Computed values

Within r2SCAN+D3(BJ), MgCdZn2O4 [Amm2] (-0.75% uniaxial strain along [010]) is found to have an average volume per atom of 13.3 Å³ per atom.
Within r²SCAN, Al6NP2As3 [P3m1] is found to have an average volume per atom of 19.8 Å³ per atom.
S2Se4Sn3 [P3m1] was studied in r2SCAN+D3(BJ), where its average volume per atom equals 25.2 Å³ per atom.
Sn4ZrGe3 [P3m1] was studied in SevenNet-l3i5 (machine-learned potential), where its average volume per atom equals 30.0 Å³ per atom.
B20 MnSi (uniaxial strain ∥ [111]: -0.8%) was studied in GGA-PBEsol, where its average volume per atom equals 11.1 Å³ per atom. In the lab, unstrained MnSi (P213) shows a volume of 11.82 Å³/atom (diffraction).
Within MACE-MPA-0 (machine-learned potential), H6Li2O10SSe [P1] (+1.6% (010) biaxial strain) is found to have an average volume per atom of 11.1 Å³ per atom.
Within GGA-PBE, Fe2MnPt [Pmm2] (uniaxial strain ∥ [010]: -1.5%) is found to have an average volume per atom of 13.4 Å³ per atom.
Within SevenNet-l3i5 (machine-learned potential), Fe5Ni3 [Cmmm] (+1.2% (100) biaxial strain) is found to have an average volume per atom of 11.5 Å³ per atom.